Calculations on cubic Si<sub>3</sub>N<sub>4</sub> in P-43m with r²SCAN yield a computed bandgap of 3.3 eV. In experiments on Si3N4 (amorphous), the band gap is 5.0 eV (approximate value).
Calculations on monoclinic SrHfV<sub>2</sub>WO<sub>11</sub> in Cc with DD-RSH-CAM with spin-orbit coupling yield a computed bandgap of 5.8 eV.
Calculations on NaCl-type CaTe with HSE yield a computed bandgap of 2.3 eV. Experiment gives it an optical gap of 4.1 eV.
With BEEF-vdW, we obtain for BaReOs3Si4 in Cm a computed bandgap of 0.0 eV.
With HSE, we obtain for triclinic Li<sub>5</sub>Nb<sub>5</sub>WO<sub>18</sub> in P1 a computed bandgap of 5.4 eV.
Calculations on orthorhombic Mg<sub>3</sub>Ga<sub>2</sub>Sb<sub>2</sub>TeSe<sub>2</sub> in Imm2 with HSE yield a computed bandgap of 1.7 eV.
Calculations on orthorhombic LiPt<sub>3</sub>O<sub>6</sub> in Cmmm with r²SCAN yield a computed bandgap of 0.0 eV.
Calculations on tetragonal Al<sub>2</sub>MoO<sub>6</sub> in P4<sub>2</sub>/mnm with r²SCAN yield a computed bandgap of 1.2 eV.
With HSE, we obtain for orthorhombic SrGd<sub>2</sub>O<sub>4</sub> in Pnma a computed bandgap of 5.1 eV.
Calculations on tetragonal CaWO<sub>4</sub> in I4<sub>1</sub>/amd with r2SCAN0 yield a computed bandgap of 7.2 eV.
Calculations on hexagonal Cu<sub>3</sub>P in P6<sub>3</sub>cm with r2SCAN+rVV10 yield a computed bandgap of 0.0 eV.
With HSE, we obtain for vaterite-type YBO3 in C2/c a computed bandgap of 7.2 eV.